Calculated properties

Task: estimate the GGA-PBEsol result for a (11-20)-oriented film of GaAlN2 (about 8 Å thick, with B for the outermost Ga).
Answer: IP 5.3 eV

Q: What does PBE+rVV10L give for an isolated sheet of 1T-tin(IV) selenide (4 layers)?
A: The IP is 5.9 eV.

Q: What does GGA-PBE give for the (10-10) surface of wurtzite InN (space group P63mc) (6.1 Å film)?
A: The IP is 5.1 eV.

Task: estimate the GGA-PBE result for the (11-20) surface plane of trigonal NbVN2 (space group P3m1, no. 156) (6.1 Å film).
Answer: IP 4.0 eV

In the lab, InP (F-43m) shows an ionisation energy of 5.7 eV (photoemission threshold).
Task: estimate the GGA-PBE result for the (10-10) surface of wurtzite InP (space group P63mc) (7.1 Å film).
Answer: IP 5.1 eV

Task: estimate the r²SCAN result for an isolated sheet of monoclinic ZrSSe (space group Cm, no. 8) (1 layer) (remark: doubtful).
Answer: IP 6.4 eV

Q: What does HSE06@PBE give for an isolated sheet of rhombohedral InGaS2 (space group R3m, no. 160) (2 layers) (remark: doubtful)?
A: The IP is 6.8 eV.

Experimentally, MoTe2 (P63/mmc) has an ionisation energy of 4.9 eV ((0001) face, photoemission).
Q: What does HSE06@PBE give for an isolated sheet of 2H-molybdenum ditelluride (space group P6_3/mmc, no. 194) (2 layers)?
A: The IP is 4.9 eV.

In experiments on GaSe (P-6m2), the ionisation energy is 5.4 eV (ultraviolet photoemission in ultrahigh vacuum).
Task: estimate the HSE06@PBE result for a sheet of δ-GaSe (space group P63mc) (3 layers).
Answer: IP 5.7 eV

Q: What does GGA-PBEsol give for the (010) surface plane of monoclinic Na2ZnHfO4 (space group C2/m, no. 12) (6.3 Å film)?
A: The IP is 5.0 eV.

Q: What does optB88-vdW give for the (11-20) surface plane of trigonal SrZn2As2 (space group P-3m1, no. 164) (4.3 Å film)?
A: The IP is 4.3 eV.

Task: estimate the r²SCAN result for the (110) surface plane of beta-silicon carbide (12.4 Å film, hydrogen-capped).
Answer: IP 5.3 eV

Q: What does GGA-PBE give for the (11-20) surface of CuPt-ordered InGaSb2 (space group R3m) (9.1 Å film)?
A: The IP is 4.6 eV.

Task: estimate the r²SCAN result for the (010) surface plane of monoclinic Y2GaAlN4 (space group Cm, no. 8) (5.2 Å film).
Answer: IP 3.8 eV

When SiO2 (amorphous) is measured, the ionisation energy is 9.4 eV.
Task: estimate the HSEsol result for the (0001) surface plane of alpha-quartz silicon dioxide (space group P3_221, no. 154) (9.1 Å film).
Answer: IP 9.7 eV

Q: What does DFT-LDA give for the (010) surface plane of orthorhombic InGaAlAs3 (space group Imm2, no. 44) (4.1 Å film)?
A: The IP is 5.3 eV.

Task: estimate the GGA-PBE result for the (010) surface plane of monoclinic Sb2SeTe2 (space group Cm, no. 8) (4.2 Å film).
Answer: IP 5.0 eV

Q: What does DFT-LDA give for the (100) surface plane of monoclinic AlGaO3 (5.9 Å film)?
A: The IP is 7.2 eV.

Q: What does HSE06@PBE give for the (110) surface plane of zinc-blende tin carbide (3.6 Å film, hydrogen-capped)?
A: The IP is 5.5 eV.

When GaN (P63mc) is measured, the ionisation energy is 7.5 eV (p-type; sum of electron affinity and band gap).
Task: estimate the revPBE result for the (10-10) surface plane of gallium(III) nitride (GaN) (13.9 Å film).
Answer: IP 5.4 eV

Q: What does GGA-PBE give for the (010) surface plane of monoclinic B4N3P (space group Cm, no. 8) (4.1 Å film)?
A: The IP is 5.8 eV.

Q: What does GGA-PBEsol give for the (010) surface plane of orthorhombic Na2CdCl4 (space group Pbam, no. 55) (17.7 Å film)?
A: The IP is 7.2 eV.

Task: estimate the GGA-PBEsol result for the (11-20) surface plane of trigonal BiSbTe (space group P3m1, no. 156) (6.6 Å film).
Answer: IP 4.4 eV

Q: What does LAK give for the (11-20) surface plane of trigonal AlBN2 (space group P3m1, no. 156) (7.1 Å film)?
A: The IP is 5.2 eV.